First-principles data

Q: What does OFR2 give for LaRh2P2 [P3221, no. 154]?
A: The electronic density of states near the Fermi level (within about 0.4 eV) is 0.572 states/eV per atom.

Task: estimate the DFT-PBEsol result for Ga incorporated on the Al sublattice in In5Al [Fmmm, no. 69] (substituted fraction x = 1/4).
Answer: electronic density of states near the Fermi level (within about 0.4 eV) 0.429 states/eV per atom

Task: estimate the DFT-HSE06 result for CuAgZnZrSe4 [C2, no. 5].
Answer: strong optical absorption onset E_onset at 10 μm⁻¹ 2.692 eV, reflectance at 589 nm 28.75 %, index of refraction n for 589 nm light 3.312, extinction coefficient at 589 nm 0.027, index of refraction n for 193 nm light 2.020 and extinction coefficient at 193 nm 1.691

Task: estimate the MACE-MPA-0 (machine-learned potential) result for Al incorporated on the Si sublattice (site 2 of 2) in CaPd3Si2 [Imm2, no. 44] (substituted fraction x = 1/12).
Answer: substitution energy E_sub -0.49 eV

Task: estimate the HISS result for a neutral Pt antisite on the Pd site (site 2 of 2) in Ba8Pt2Pd3 [C2/m, no. 12] (periodic cell with 26 atoms).
Answer: electronic density of states near the Fermi level (within about 0.4 eV) 0.451 states/eV per atom

Q: What does DFT-PBEsol give for HgSnSe(11-20) surface [P3m1, no. 156] (8.3 Å thick film)?
A: The IP is 4.61 eV.

Task: estimate the DFT-PBEsol result for a neutral vacancy on the O sublattice (3-fold site) in BaMnS2O8 [P321, no. 150] (36 atoms per supercell, pure elements as reference) (remark: doubtful: the cells may differ in a second way, such as a distortion that only some of them made, so their differences needn't come from the stated change).
Answer: formation energy E_f 2.73 eV

Q: What does HSE12s give for a neutral Sr-on-Ba antisite in Ba4SrSn3O12 [Im-3m] (40-atom cell)?
A: The electronic density of states near the Fermi level (within about 0.4 eV) is 0.708 states/eV per atom.

Q: What does DFT-HSE06 give for alpha-tin selenide [Pnma, no. 62]?
A: The calculated band gap Eg is 1.14 eV.
Experimentally, SnSe (Pnma) has a band gap of 0.91 eV (300 K, optical absorption edge).

Q: What does DFT-HSE06 give for Sc3VO6 [R3]?
A: The net magnetization is 0.20 μB per atom.

Task: estimate the HISS result for VNbO4(001) surface [C2/m, no. 12] (18.7 Å thick film).
Answer: maximum site-projected spin moment 1.631 Bohr magnetons

Task: estimate the DFT-PBEsol result for Ti3TaW4 [Cmm2, no. 35] (remark: without LO-TO splitting).
Answer: highest-frequency Γ mode without LO–TO splitting 245 cm⁻¹